Calculated properties

Within HSE06@PBE, tantalum pentoxide (010) (Pmmn, No. 59) (13.0 Å thick) is found to have an IP of 6.81 eV.

The (10-10) surface of MgZnO2 (R-3m) (3.5 Å film) was studied in LDA, where its IP equals 5.48 eV.

lithium thiophosphate (100) (I-42m, No. 121) (8.3 Å thick) was studied in r2SCAN+rVV10, where its IP equals 5.97 eV.

The (001) surface of theta-Al2O3 (C2/m) (16.3 Å film) was studied in PBEsol, where its IP equals 6.68 eV.

TiSnS4 (110) (Imma, No. 74) (5.1 Å thick) was studied in LDA, where its IP equals 6.00 eV.

PbSnSTe (11-20) (R3m, No. 160) (6.5 Å thick) was studied in WC, where its IP equals 4.41 eV.

A sheet of InTe (P-6m2) (1 layer) was studied in LDA, where its IP equals 5.52 eV.

rhombohedral germanium telluride (11-20) (8.5 Å thick) was studied in LDA, where its IP equals 4.81 eV.

The (110) surface of YAl2N3 (Cmc21) (15.0 Å film) was studied in LDA, where its IP equals 4.05 eV.

A two-dimensional crystal of ordered Ge0.5Si0.5P (Cm, No. 8) (number of layers: 1) was studied in PBE+D3 (remark: doubtful), where its IP equals 5.52 eV.

ordered Mg0.5Cd0.5S (11-20) (P3m1, No. 156) (4.1 Å thick) was studied in PBEsol, where its IP equals 6.47 eV.

The neutral S_{Se} defect in a sheet of ordered InSe0.5S0.5 (calculated in a cell of 36 atoms) was studied in LDA (remark: doubtful), where its IP equals 6.45 eV.

Within HSE06@PBE, ordered Si1.5Ge0.5C (110) (C222_1, No. 20) (9.1 Å thick) is found to have an IP of 4.94 eV.

monoclinic zirconia (001) (P2_1/c, No. 14) (8.0 Å thick) was studied in PBE, where its IP equals 7.12 eV.

zinc-blende tantalum carbide (110) (6.8 Å thick) was studied in r2SCAN+rVV10, where its IP equals 4.39 eV.

brookite titanium dioxide (010) (Pbca, No. 61) (9.3 Å thick) was studied in PBEsol, where its IP equals 7.92 eV. When TiO2 (anatase, I41/amd) is measured, the ionisation energy is 7.3 eV (valence band maximum relative to vacuum).

Within r²SCAN, diamond cubic silicon (001) (4.1 Å film with H-terminated surfaces) is found to have an IP of 5.86 eV.

A two-dimensional crystal of ordered MoS0.5SeTe0.5 (P2_1/m, No. 11) (number of layers: 1) was studied in LDA (remark: doubtful), where its IP equals 5.36 eV.

The (100) surface of RbNaLi2O2 (Pmn21) (6.9 Å film) was studied in PBEsol, where its IP equals 2.97 eV.

ordered SrSe0.5S0.5 (110) (P4/mmm, No. 123) (6.2 Å thick) was studied in LDA, where its IP equals 4.40 eV.

rutile-type silica (110) (8.9 Å thick) was studied in r2SCAN+D4, where its IP equals 8.09 eV. Measurements on SiO2 (amorphous) find an ionisation energy of 9.4 eV.

Within HSE06, Al2NP (11-20) (P3m1, No. 156) (3.5 Å thick) is found to have an IP of 6.35 eV.

A (010) slab of indium(I) iodide (~12 Å thick, outermost In replaced by Tl) was studied in PBE, where its IP equals 4.00 eV.

chalcopyrite-type copper indium telluride (110) (8.7 Å thick) was studied in HSE06, where its IP equals 5.13 eV.

A two-dimensional crystal of ordered In0.5Ga0.5Se0.5Te0.5 (Cm, No. 8) (3L) was studied in HSE06@PBE (remark: doubtful), where its IP equals 5.30 eV.

Within LDA, a two-dimensional crystal of BiSb5Se3Te6 (Cm, No. 8) (2L) is found to have an IP of 4.89 eV.

A (110) slab of mercury selenide (slab thickness of about 9 Å) was studied in LDA+SOC, where its IP equals 5.47 eV.

Within LAK, a (11-20) slab of BeSiP2 (ca. 11 Å thick, in the ordered crystal's own setting) is found to have an IP of 5.60 eV.

Within PBEsol, HInO2 (100) (Pmn2_1, No. 31) (8.2 Å thick) is found to have an IP of 6.26 eV.

Within LDA, a two-dimensional crystal of β-gallium(II) sulfide (2L) is found to have an IP of 6.12 eV. In experiments on GaS (P63/mmc), the ionisation energy is 6.5 eV (ultraviolet photoemission in ultrahigh vacuum).

Within PBE, the (10-10) surface of PbS (P63mc) (10.7 Å film) is found to have an IP of 4.96 eV. Experiment gives PbS (Fm-3m) an ionisation energy of 5 eV (photoemission threshold).

The (100) surface of GeSi2 (Imm2) (7.8 Å film, hydrogen-capped) was studied in r²SCAN, where its IP equals 4.77 eV.